DFT results

When lutetium nickel borocarbide (LuNi2B2C) (space group #139) (-0.5% biaxial strain in the (110) plane) is calculated with PET-OMat-S (machine-learned potential), the average volume per atom is 10.5 Å³ per atom.

We ran DFT (LDA) on alpha-molybdenum ditelluride (+1.5% biaxial strain in the (0001) plane) and found that its theoretical lowest direct bandgap is 0.911 eV. As measured, unstrained MoTe2 (P63/mmc) has a smallest direct gap of 1.03 eV (room-temperature photoluminescence).

When Li4YTaO6 (space group C2) is calculated with SevenNet-0 (machine-learned potential), the formation energy from the elements is -2.66 eV per atom.

When Pt2Ni2GeSi3 (space group Pm) (+1.6% biaxial strain in the (001) plane) is calculated with DFT-PBE, the electronic density of states near the Fermi level (within about 0.2 eV) is 0.295 states/eV per atom.

When HgMn3S2Te2 (space group #156) is calculated with PET-OMat-S (machine-learned potential), the elastic stiffness constant C44 is 10.28 GPa.

We ran PBE+D3(BJ) on Ir2Cl3Br3 (space group Pm) and found that its calculated density is 5.754 g cm⁻³, its mean nearest-neighbour distance is 2.419 Å, its a-axis lattice constant is 6.207 Å, its unit cell dimension b is 6.336 Å, its unit cell dimension c is 10.72 Å and its lattice angle β of the conventional cell is 90.93 °.

We ran LDA+SOC on Ca3AsP (space group #221) and found that its average volume per atom is 29.7 Å³ per atom.

When low quartz (silica) is calculated with DFT-PBEsol, the minimum optical phonon frequency ω_min at the Γ point (imaginary modes negative) is 120.0 cm^-1 and the mean high-frequency relative permittivity is 2.496. When it is measured, the electronic permittivity is 2.4 (α-quartz).

We ran HSE06@PBE on ordered WSe0.5Te1.5 (space group #156) (-2.4% biaxial strain in the (0001) plane, other dimensions held) and found that its theoretical lowest direct bandgap is 1.557 eV.

We ran MACE-MPA-0 (machine-learned potential) on Sr2HfTiO6 (space group #25) (+1.5% biaxial strain in the (001) plane) and found that its energy relative to the unstrained structure is 5.990 meV/atom and its direction-averaged in-plane stress σ_ip (positive for tension) is 4.684 GPa.

When SrPbRu2O6 (space group #121) (-1% biaxial strain in the (110) plane) is calculated with DFT-PBEsol, the average volume per atom is 11.9 Å³ per atom.

When Li2InAlTe4 (space group #82) is calculated with PET-MAD-S 1.6 (machine-learned potential), the minimum optical phonon frequency ω_min at the Γ point (imaginary modes negative) is 48.88 cm^-1.

When ordered W0.5Mo0.5O3 (space group #129) (+0.5% biaxial strain in the (110) plane) is calculated with HSE06@PBE, the theoretical lowest direct bandgap is 1.493 eV.

We ran DFT-PBEsol on HfWO4 (space group #65) (-2% uniaxial strain along [001]) and found that its electronic density of states near the Fermi level (within about 0.2 eV) is 0.678 states/eV per atom.

We ran DFT-PBEsol on YSc3InN5 (space group #8) (-1.5% biaxial strain in the (010) plane, other dimensions held) and found that its average electron effective mass is 0.39 m_e.

We ran DFT-PBEsol on Hf2WMoN4 (space group C2/m) (at 4.5 GPa) and found that its average volume per atom is 10.5 Å³ per atom.

We ran GFN1-xTB (tight binding) on CuPt-ordered Ga0.5Al0.5As and found that its θ_D from elastic constants is 297.9 K.

We ran DFT (LDA) on In2GaAlO6 (space group #187) (+2% biaxial strain in the (11-20) plane, other dimensions held) and found that its theoretical lowest direct bandgap is 1.852 eV.

We ran DFT-PBE on cubic potassium borohydride (space group #216) (-2% uniaxial strain along [110]) and found that its average volume per atom is 12.5 Å³ per atom. Measurements on unstrained KBH4 (P42/nmc) find a volume of 12.01 Å³/atom (diffraction).

When ordered W0.5Mo0.5N (space group #25) (+1% biaxial strain in the (010) plane) is calculated with DFT-PBE, the electronic density of states near the Fermi level (within about 0.2 eV) is 0.510 states/eV per atom, the average electron speed at the Fermi level is 5.614 10⁵ m/s, the energy relative to the unstrained structure is 3.895 meV/atom and the direction-averaged in-plane stress σ_ip (positive for tension) is 6.051 GPa.

When TiNbGe2Si2 (space group F222) (+2% uniaxial strain along [010]) is calculated with DFT-PBEsol, the electronic density of states near the Fermi level (within about 0.2 eV) is 0.293 states/eV per atom, the energy relative to the unstrained structure is 5.238 meV/atom and the applied uniaxial stress (σ > 0 for tension) is 5.425 GPa.

We ran PBE+U on Rb2MnVF8 (space group #13) and found that its formation energy from the elements is -3.09 eV per atom.

When TiNbO4 (space group #119) is calculated with MACE-MPA-0 (machine-learned potential), the formation energy from the elements is -2.90 eV per atom.

When Ag2Cu3NiSn2 (space group #6) is calculated with DFT (LDA), the electronic density of states near the Fermi level (within about 0.2 eV) is 0.339 states/eV per atom.